Simulation summary

Mg1 O3 Zn2 (Cm) by DFT-r2SCAN => calculated band gap 2.08 eV [lab value: Mg1 O3 Zn2 (alloy, P63mc): band gap = 3.99 eV (film, optical transmission)]
Ge1 N1 Na1 (P6_3mc), (11-20)-oriented surface, 9.3 Å thick layer by DFT-PBE => calculated band gap 0.94 eV
Cu3 Zn1 (Pmmm), (110)-oriented surface, 8.4 Å thick layer by DFT-PBEsol => calculated band gap 0.00 eV
Bi2 Ca1 (Cmcm), (001)-oriented surface, 11.3 Å thick layer by PBE+D3(BJ) => calculated band gap 0.00 eV [lab value: bulk Bi2 Ca1 (Cmcm): band gap = 0 eV (a metal, no gap)]
rutile HfO2 (P42/mnm), (100) surface, 12.1 Å film by HSE06@PBE => calculated band gap 5.87 eV [lab value: bulk HfO2 (P21/c): band gap = 5.9 eV]
TaNbO5 (Pmn21), (100) surface, 9.6 Å film by DFT-PBEsol => calculated band gap 2.14 eV
Cr1 Ta1 Te4 (Pmn2_1) by rev-vdW-DF2 => calculated band gap 0.00 eV
Pb3 Se1 Te2 (P-3m1), (10-10)-oriented surface, 7.9 Å thick layer by HSE06@PBE => calculated band gap 1.08 eV
Mg2 O8 Pt3 (R-3m) by HSEsol => calculated band gap 3.43 eV
N3 Ti2 Zr1 (I4/mmm), (110)-oriented surface, 8.7 Å thick layer by DFT (LDA) => calculated band gap 0.00 eV
As2 S3 (P-1), two-dimensional (2D) nanosheet, number of layers: 2 by PBEsol+D3(BJ) => calculated band gap 1.87 eV [lab value: bulk As2 S3 (amorphous, glass): band gap = 2.4 eV (approximate value)]
Cd3 S1 Se2 (Imm2), (010)-oriented surface, 6.4 Å thick layer by HSE06@PBE => calculated band gap 2.43 eV
S1 Se1 Zn2 (R3m), (11-20)-oriented surface, 5.8 Å thick layer by HSE06@PBE => calculated band gap 3.14 eV
Ba4 O8 Pb1 Sn1 (P2/m) by DFT-PBEsol => calculated band gap 1.31 eV
rutile SnO2 (P42/mnm), (100) surface, 12.1 Å film by HSE06@PBE => calculated band gap 2.74 eV [lab value: bulk SnO2 (rutile, P42/mnm): band gap = 3.5 eV]
Ge2 Sb2 Te5 (Cm), (010)-oriented surface, 12.2 Å thick layer by DFT-HSE06 => calculated band gap 0.77 eV [lab value: Ge2 Sb2 Te5 (hexagonal): optical gap = 0.5 eV (degenerate p-type, Burstein-Moss shifted)]
Cd1 Ge2 Hg1 V12 (Fm-3) by DFT-r2SCAN => calculated band gap 0.00 eV
1T-HfS2 (P-3m1), two-dimensional (2D) nanosheet, number of layers: 1 by HSE06@PBE => calculated band gap 2.23 eV [lab value: HfS2 (P-3m1): band gap = 1.96 eV (n-type)]
Co1 Fe2 Mn1 (P4/mmm), (110)-oriented surface, 3.9 Å thick layer by DFT-r2SCAN => calculated band gap 0.00 eV
AlCl3 (C2/m), sheet, 2 layers by DFT-HSE06 => calculated band gap 6.79 eV
Bi1 Te2 Tl1 (R-3m), (10-10)-oriented surface, 7.9 Å thick layer by DFT-r2SCAN => calculated band gap 0.21 eV
GeSiO4 (P21/c), (010) surface, 4.4 Å film by HSE06@PBE => calculated band gap 4.82 eV
Al4 Ta1 Ti1 (Amm2), (010)-oriented surface, 7.7 Å thick layer by optB88-vdW => calculated band gap 0.00 eV
Cd2 Mg2 S2 Se1 Te1 (Cmm2) by PBEsol+D3(BJ) => calculated band gap 1.21 eV
Mo1 Si2 Ti1 (Imm2), (100)-oriented surface, 9.2 Å thick layer by DFT-PBEsol => calculated band gap 0.00 eV
MgCuF3 (Pm-3m) by DFT-PBEsol => calculated band gap 0.00 eV
epsilon-InSe (P-6m2) by HSEsol => calculated band gap 0.96 eV [lab value: band gap = 1.31 eV (4 K, near-band-edge photoluminescence peak)]
P2SeS2 (Cm) by optB86b-vdW => calculated band gap 0.00 eV
A-type Lu2O3 (P-3m1), (0001)-oriented surface, 11.5 Å thick layer by DFT-PBE => calculated band gap 3.86 eV [lab value: bulk Lu2O3 (Ia-3): band gap = 5.5 eV]
Ga1 In1 S2 (R3m) by DFT-PBEsol => calculated band gap 0.95 eV
Al1 Cl1 O1 (Pmmn), two-dimensional (2D) nanosheet, number of layers: 2 by HSE06@PBE => calculated band gap 7.48 eV
B2NP (R3m) by DFT-HSE06 => calculated band gap 1.01 eV